First-principles data

[r2SCAN meta-GGA] BaGeV2O8 in P-3m1 (remark: doubtful): harmonic average of the effective mass of holes over crystal directions = 1.975 mₑ
[DFT (PBEsol)] Sn7Si2C3 in Cm: mean density of states in a window of roughly ±0.4 eV centred on EF = 0.155 states/eV per atom
[DFT (PBEsol)] Zn2Hg2SSe3 in R3m: G_VRH = 19.63 GPa, Young's modulus (Voigt–Reuss–Hill average) = 53.03 GPa, C11 = 87.84 GPa, C12 = 43.57 GPa, C13 = 41.31 GPa, C33 = 105.6 GPa
[rev-vdW-DF2] AuSe2Br6 in P-1, at 2 GPa: mean density of states in a window of roughly ±0.2 eV centred on EF = 0.313 states/eV per atom
[r2SCAN meta-GGA] Y6In3O2 in I4/mmm, +1.6% equibiaxial strain in (001): mean density of states in a window of roughly ±0.4 eV centred on EF = 0.458 states/eV per atom, elastic strain energy = 4.459 meV atom⁻¹, ⟨σ∥⟩ (tension positive) = 1.886 GPa
[PET-MAD-S 1.6 (machine-learned potential)] In4Al2Sb3As3 in P3m1: G_VRH = 25.17 GPa, Young's modulus (Voigt–Reuss–Hill average) = 65.02 GPa, C11 = 85.38 GPa, C12 = 36.93 GPa, C13 = 28.97 GPa, C33 = 108.8 GPa
[rVV10] YHCl2 in P6_3/mmc: harmonic average of the effective mass of holes over crystal directions = 1.522 mₑ
[DFT (PBEsol)] Sc2Ni2Zn in Immm, at a pressure of 2 GPa: mean density of states in a window of roughly ±0.2 eV centred on EF = 0.628 states/eV per atom
[rev-vdW-DF2] tin(IV) selenide in P-3m1, at the lattice parameters of SnS2: lowest optical-branch frequency at the BZ center (negative for an imaginary mode) = 134.6 cm-1
[EAM (force field)] L12-ordered Cu3Ag: G_VRH = 20.07 GPa, Young's modulus (Voigt–Reuss–Hill average) = 56.66 GPa, C11 = 116.1 GPa, C12 = 102.9 GPa, C44 = 40.37 GPa, polycrystalline Poisson's ratio ν (Hill average) = 0.412
[DFT-LDA] PbHfS3 in R3c: conduction-band effective mass = 0.38 mₑ
[DFT (PBEsol)] Sr2RuFeS6 in C2/m: mean atomic volume = 19.2 Å3/atom
[DFT (PBEsol)] Nb5CrMn4 in P4/mmm, -4.5% (001) biaxial strain, out-of-plane dimension fixed: mean density of states in a window of roughly ±0.2 eV centred on EF = 0.605 states/eV per atom, largest local spin magnetic moment μ_spin = 0.000 μ_B, elastic strain energy = 114.0 meV atom⁻¹, ⟨σ∥⟩ (tension positive) = -31.75 GPa
[HSE06+D3] Ge2S3H2 in R-3: mean atomic volume = 21.8 Å3/atom
[HSE06 hybrid DFT] Sr2HfNiO6 in P4/mmm, -0.75% equibiaxial strain in (110): magnetic moment per atom = 0.00 Bohr magnetons per atom
[MACE-MPA-0+D3(BJ) (machine-learned potential)] tetragonal AGS, -0.8% equibiaxial strain in (100): mean atomic volume = 21.2 Å3/atom; vs measured: unstrained AgGaS2 (I-42d): volume 21.15 Å³/atom (diffraction)
[evGW0@PBEsol] double perovskite MgLa2GeO6: calculated VBM–CBM gap = 7.84 eV
[HSE06 hybrid DFT] V7Mn in I4/mmm (remark: without LO-TO splitting): highest-frequency Γ mode without LO–TO splitting = 315 cm-1
[vdW-DF-cx] TiSn2NbSe8 in P3m1, -3% biaxial strain in the (0001) plane, other dimensions held: mean density of states in a window of roughly ±0.4 eV centred on EF = 0.322 states/eV per atom
[r2SCAN meta-GGA] stannite Cu2CdSiTe4 in I-42m, -4.5% biaxial strain in the (100) plane: elastic strain energy = 25.59 meV atom⁻¹, ⟨σ∥⟩ (tension positive) = -3.332 GPa
[DFT (PBEsol)] Hf4TiMo in Amm2, at a pressure of 4 GPa: mean atomic volume = 19.0 Å3/atom
[MACE-MPA-0 (machine-learned potential)] Ti2Co3Al in P4/mmm, -1.5% equibiaxial strain in (001): mean atomic volume = 12.6 Å3/atom
[optB88-vdW] cobalt distannide in I4/mcm: mean density of states in a window of roughly ±0.2 eV centred on EF = 0.584 states/eV per atom
[DFT (PBEsol)] Hf3PdSi3 in C2/m: formation energy per atom = -0.91 eV atom⁻¹
[BLYP] HfMn3Ga8 in P3m1, at a pressure of 3 GPa: mean density of states in a window of roughly ±0.4 eV centred on EF = 0.483 states/eV per atom, spin polarization ratio near the Fermi energy = -5.00 %, largest local spin magnetic moment μ_spin = 3.487 μ_B
[WC] HfFe5 in F-43m, -1% biaxial strain in the (001) plane: magnetic moment per atom = 1.60 Bohr magnetons per atom
[DFT (PBEsol)] Zr5NbSi4 in P4/m: reflectivity at 589 nm = 50.21 %, real refractive index (589 nm) = 3.272, optical extinction coefficient at a wavelength of 589 nm = 2.834, real refractive index (193 nm) = 2.080, optical extinction coefficient at a wavelength of 193 nm = 2.542
[MACE-MPA-0 (machine-learned potential)] Sc3C2 in R-3m: mean atomic volume = 16.6 Å3/atom
[DFT (PBEsol)] SmB5C in P4mm, +0.5% equibiaxial strain in (001): mean density of states in a window of roughly ±0.2 eV centred on EF = 1.416 states/eV per atom, spin polarization ratio near the Fermi energy = 91.38 %, largest local spin magnetic moment μ_spin = 5.505 μ_B, elastic strain energy = 0.665 meV atom⁻¹, ⟨σ∥⟩ (tension positive) = 2.375 GPa
[r2SCAN meta-GGA] Lu2InGaC2O2 in P3m1: θD from the mean sound velocity = 432.8 K
[r2SCAN meta-GGA] scheelite-type barium tungstate, +1% equibiaxial strain in (100): mean atomic volume = 17.0 Å3/atom
[r2SCAN meta-GGA] BaSrPCl in R3m: conduction-band effective mass = 0.49 mₑ